DFT results

Calculations on trigonal MgTiWO6 (space group P3) with r²SCAN yield an atomic volume of 10.5 Å³/atom. With r²SCAN, we obtain for orthorhombic Nb2Ni3P4 (space group Pnma) an atomic volume of 13.4 Å³/atom. With r2SCAN+rVV10, we obtain for monoclinic CoGeNS2 (space group P21) an atomic volume of 16.8 Å³/atom. With r²SCAN, we obtain for tetragonal Mn5B3 (space group I4/mcm) an atomic volume of 9.1 Å³/atom. Calculations on Ta2O3 (space group P4/m) with r2SCAN+rVV10 yield an atomic volume of 12.0 Å³/atom. Calculations on monoclinic Ag2ScSbO5 (space group C2/c) with r2SCAN+rVV10 yield an atomic volume of 13.5 Å³/atom. Calculations on monoclinic SrGaS3 (space group C2) with r2SCAN+rVV10 yield an atomic volume of 23.4 Å³/atom. When AgSbO3 (Fd-3m) is measured, the volume is 13.44 Å³/atom (298 K, diffraction). Calculations on defect pyrochlore AgSbO3 with r²SCAN yield an atomic volume of 13.6 Å³/atom. Calculations on Be2GeON2 (space group P3m1) with r²SCAN yield an atomic volume of 8.6 Å³/atom. Experimentally, SiO2 (P6222) has a volume of 13.23 Å³/atom (diffraction). With HSE, we obtain for SiO2 (space group P6222) an atomic volume of 13.7 Å³/atom. Calculations on Ag2ZnPtS4 (space group P21/c) with r2SCAN+rVV10 yield an atomic volume of 18.4 Å³/atom. With r2SCAN+rVV10, we obtain for tetragonal Ba2Zn2Be2Mn2As2Te5 (space group I-4m2) an atomic volume of 26.0 Å³/atom. Calculations on monoclinic Mo2CoAs3 (space group C2/m) with r2SCAN+rVV10 yield an atomic volume of 15.9 Å³/atom. Calculations on rhombohedral In2V2Te5 (space group R-3m) with r2SCAN+rVV10 yield an atomic volume of 30.6 Å³/atom. Calculations on orthorhombic Ba2Ge2Bi (space group Pmc21) with r²SCAN yield an atomic volume of 36.8 Å³/atom. Calculations on orthorhombic LiZn2O2F (space group Cmc21) with r²SCAN yield an atomic volume of 11.6 Å³/atom. Calculations on monoclinic Hf5MoN6 (space group C2/m) with r²SCAN yield an atomic volume of 11.4 Å³/atom. Calculations on rhombohedral Re3Si (space group R-3c) with r²SCAN yield an atomic volume of 14.7 Å³/atom. With r²SCAN, we obtain for triclinic SrYGaTe4 (space group P-1) an atomic volume of 37.0 Å³/atom. Calculations on monoclinic Na2CdGeS4 (space group Pc) (NM calculation) with r2SCAN+rVV10 yield an atomic volume of 24.6 Å³/atom. With r²SCAN, we obtain for Cu3Ti2TaO8 (space group P2/m) an atomic volume of 12.8 Å³/atom. With r²SCAN, we obtain for orthorhombic Ag2InGe (space group Cmmm) an atomic volume of 20.0 Å³/atom. With r²SCAN, we obtain for monoclinic BaNi3Se4 (space group P21/m) an atomic volume of 24.9 Å³/atom. In experiments on CoF2 (P42/mnm), the volume is 11.69 Å³/atom (diffraction). With r2SCAN+U, we obtain for orthorhombic CoF2 (space group Pbca) an atomic volume of 12.2 Å³/atom. With r²SCAN, we obtain for cubic Ga8BiAs6N (space group F-43m) an atomic volume of 22.2 Å³/atom. With r2SCAN+rVV10, we obtain for monoclinic LaRuF7 (space group P21/c) (NM calculation) an atomic volume of 12.9 Å³/atom. With r²SCAN, we obtain for monoclinic MgWAg2 (space group P2/m) an atomic volume of 17.0 Å³/atom. Calculations on tetragonal FeCoAg2 (space group I4/mmm) with r²SCAN yield an atomic volume of 14.6 Å³/atom. With r²SCAN, we obtain for TaOsC (space group P3) an atomic volume of 12.4 Å³/atom. With r²SCAN, we obtain for tetragonal La5Cu4AgAl15 (space group I4) (NM calculation) an atomic volume of 19.9 Å³/atom. With r2SCAN+U, we obtain for tetragonal AgFeSiO4 (space group I-4) an atomic volume of 14.1 Å³/atom. With r2SCAN+U, we obtain for rhombohedral Ba4Ni2ScRuO12 (space group R3m) an atomic volume of 13.4 Å³/atom.